In the lab, InAs (F-43m) shows a = 6.058 Å (298 K). When zinc-blende indium(III) arsenide in F4̄3m is calculated with PBE0, the lattice constant a is 6.101 Å. We ran r2SCANh on Li2In2SiS6 in Cc and found that its formation energy is -1.07 eV per atom. In experiments on Co2MnSi (Fm-3m), the saturation moment per atom is 1.25 μB (L2_1 Heusler). When Heusler Co2MnSi in Fm-3m is calculated with PBEsol, the magnetic moment is 1.25 μB per atom. When Cs2AgF4 in Cmce is calculated with rev-vdW-DF2, the lattice constant a is 14.395 Å, the lattice constant b is 6.416 Å and the lattice constant c is 6.415 Å. When Sr2Bi2O5 in Pnma (on the r2SCAN structure) is calculated with PBE0, the computed band gap is 3.89 eV. In the lab, ZrGeO4 (I41/a) shows a volume of 10.41 Å³/atom (diffraction). We ran r²SCAN on scheelite-type zirconium orthogermanate and found that its volume is 10.5 Å³ per atom. We ran BEEF-vdW on Rh3 Ti1 in Pm3̄m and found that its formation energy is -0.62 eV per atom. When Ti (P63/mmc) is measured, the C33 is 181 GPa (hcp), the C44 is 46.7 GPa (hcp, single crystal, 298 K) and the C66 is 35 GPa (hcp). When hcp titanium is calculated with r2SCAN+D4, the elastic constant C33 is 199 GPa, the elastic constant C44 is 52.3 GPa and the elastic constant C66 is 51.7 GPa. Experiment gives ZrCl2 (R3m) a = 3.382, c = 19.378 Å (3-layer polytype, single crystal, single-crystal X-ray diffraction). We ran r2SCAN-L on 3R-zirconium(II) chloride and found that its lattice constant a is 3.399 Å and its lattice constant c is 20.091 Å. In the lab, ZnGa2Se4 (I-4) shows a band gap of 2.2 eV (defect chalcopyrite, 298 K, approximate). We ran evGW0 on defect chalcopyrite zinc selenogallate in I4̄ (r²SCAN-relaxed geometry) and found that its computed band gap is 3.04 eV. Experiment gives Cr2N (P-31m) a volume of 9.97 Å³/atom (diffraction). We ran RPBE on Cr2N in P-31m and found that its volume is 10.1 Å³ per atom. Measurements on CdSe (wurtzite, P63mc) find a bulk modulus of 53 GPa. When zinc-blende cadmium(II) selenide is calculated with r2SCAN+D4, the bulk modulus is 53 GPa. When InGaO3 (β-Ga2O3 type, C2/m) is measured, the band gap is 3.3 eV (approximate). We ran B3LYP on hexagonal InGaO3 in P63/mmc (on the r2SCAN structure) and found that its computed band gap is 3.59 eV. We ran LDA on Al4 Ba1 Se7 in Pc and found that its computed least direct gap is 2.39 eV. In experiments on Li2CO3 (C2/c), the optical gap is 7.5 eV (roughly, between 7.1 and 7.6 eV by the onset's assumed shape, at 295 K, by reflection electron energy loss spectroscopy). When monoclinic dilithium carbonate is calculated with vdW-DF-cx, the computed band gap is 5.11 eV. Measurements on Ag7AsS6 (P213) find a volume of 20.52 Å³/atom (diffraction). When argyrodite-type Ag₇AsS₆ is calculated with rev-vdW-DF2, the volume is 20.6 Å³ per atom. When GdScS3 in Pnma is calculated with B3LYP, the spin moment of Gd is 6.98 μB. Measurements on Fe3Al2Si4 (Cmcm) find a volume of 12.81 Å³/atom (293 K, diffraction). When Fe3Al2Si4 in Cmcm is calculated with HSE06, the volume is 12.0 Å³ per atom. We ran SCAN on red bronze KMo3O9 in C2/m and found that its magnetic moment is 0.00 μB per atom. As measured, Ca (Fm-3m) has a volume of 43.63 Å³/atom (299 K, diffraction). We ran PBE+D3 on alpha-calcium metal and found that its volume is 40.1 Å³ per atom. When Li1 Mg1 O4 V1 in Cmcm is calculated with r2SCAN0, the electronic permittivity is 3.18. In experiments on NaNO2 (Imm2), a = 3.665, b = 5.358, c = 5.67 Å (diffraction, on the paper's own axes). We ran B3LYP on ferroelectric sodium nitrite and found that its lattice constant a is 3.607 Å, its lattice constant b is 5.415 Å and its lattice constant c is 5.596 Å. Experimentally, BaNd2CuO5 (P4/mbm) has a volume of 14.52 Å³/atom (diffraction). We ran r2SCAN0 on brown phase BaNd₂CuO₅ and found that its volume is 14.4 Å³ per atom. In the lab, VB2 (P6/mmm) shows a volume of 7.82 Å³/atom (diffraction). We ran optB86b-vdW on AlB2-type vanadium diboride in P6/mmm and found that its volume is 7.8 Å³ per atom.